Crystal  Symmetry  System  Method  Remark  Result  expt.
orthorhombic BaZnF4 (barium zinc fluoride)  Cmc2_1, no. 36  (010) surface, 7.3 Å slab  B3LYP  -  calculated minimum direct band gap 7.154 eV  -
InGaS2  P-3m1  sheet, 2 layers  r2SCAN+D3(BJ)  -  cleavage energy 0.28 J/m2  -
NaSnP  P63mc  (11-20) surface, 5.9 Å film  PBE0@PBE  -  calculated VBM–CBM gap 2.13 eV  bulk NaSnP (P63mc): optical gap 0.95 eV (from a Tauc plot for an indirect gap, at an unstated temperature, by diffuse reflectance)
monoclinic Cd3HgSTeSe2  Cm, no. 8  -  PBEsol  -  transverse sound velocity v_t of the polycrystalline aggregate 1.533 km s⁻¹; Θ_D (elastic) 167.8 K  -
rhombohedral NaLiNb2O6  R3, no. 146  point defect Mg_Li, site fraction 1/4  PBEsol  doubtful: it includes the strain energy of another functional's geometry  energy of substitution -0.34 eV  -
cubic CrFeCoZn(110) surface  F-43m, no. 216  8.2 Å slab  PBEsol  doubtful: the result may have an error that comes from the set-up or the analysis  highest spin moment of any atom 2.540 Bohr magnetons  -
cubic K2AgSbCl6  -  -  PBEsol  -  V/N 28.8 Å^3/atom  -
tetragonal Co3NiSi8  I4/mmm, no. 139  point defect V_Co^{×} (site 1 of 2), 24 atoms per supercell  LDA  -  electronic DOS in a window of about ±0.4 eV centered on the Fermi energy 0.283 states/eV per atom  -
trigonal SnO2 (stannic oxide)  P3_121, no. 152  -  r2SCAN  -  ΔE_f -1.45 eV atom⁻¹  SnO2 (tetragonal, P42/mnm): formation enthalpy -580.7 kJ/mol (298 K)
MgCd2ZnS4  P3m1  (11-20) surface, 8.0 Å film  PBEsol  -  VBM depth below vacuum 6.15 eV  -
rhombohedral AgCu3O2(0001) surface  R-3m, no. 166  9.4 Å slab  MACE-MPA-0 (machine-learned potential)  -  surface energy per unit area 0.29 J/m2  -
NiBr2  R-3m  In substituting for Ni, 14.3% In  PBE+D3(BJ)  -  net magnetic moment of the simulation cell (spin only) 11 Bohr magnetons; highest spin moment of any atom 1.312 Bohr magnetons  -
cubic RuGe2(111) surface  Fm-3m, no. 225  13.5 Å slab  PBEsol  -  electronic DOS in a window of about ±0.2 eV centered on the Fermi energy 0.647 states/eV per atom  -
Sn3SiO8  C2  -  SevenNet-0 (machine-learned potential)  -  B_0 7 GPa  -
tetragonal Na2MoO4 (sodium molybdate)  I4_1/amd, no. 141  -  r2SCAN  -  lattice parameter a 6.400 Å; c-axis length 9.057 Å  -
trigonal Al2PbGeI2  P3m1, no. 156  -  PBE+D3(BJ)  -  V/N 27.8 Å^3/atom  -
orthorhombic Sr2Ca2Bi2O(100) surface  Imm2, no. 44  4.8 Å slab  PBEsol  -  calculated minimum direct band gap 0.607 eV  -
tetragonal BaO2  I4/mmm  -  PBE0@PBE  -  calculated max. energy gap near E_F 4.745 eV; calculated highest occupied to lowest unoccupied eigenvalue gap 4.745 eV  -
alpha-PbF2  Pnma  -  LDA  doubtful: it includes the strain energy of another functional's geometry  ΔE_f -2.59 eV atom⁻¹  formation enthalpy -2.294 eV/atom (orthorhombic)
KBiPb  Imma  -  vdW-DF-cx  doubtful: the k-mesh, or the interpolation on it, may be too coarse  electronic DOS in a window of about ±0.4 eV centered on the Fermi energy 0.409 states/eV per atom  -
triclinic Na2AgBi3S6  P-1, no. 2  point defect V_Bi^{×} (site 1 of 2), 24 atoms per supercell  PBE  -  average nearest-neighbor outward relaxation at the defect site 0.128 Å; maximum host-atom displacement 0.610 Å  -
ZB indium(III) phosphide(110) surface  -  4.2 Å slab  PBE  -  conduction band minimum below the vacuum level 3.58 eV  electron affinity 4.38 eV (single crystal, (110) face, photoelectric threshold minus gap)
orthorhombic Cu2GeSe3  Imm2  (100) surface, 8.0 Å film  PBEsol  -  surface energy per unit area 0.36 J/m2  -
hexagonal AuAg3  P6_3/mmc, no. 194  -  PBEsol  -  electronic DOS in a window of about ±0.2 eV centered on the Fermi energy 0.299 states/eV per atom  -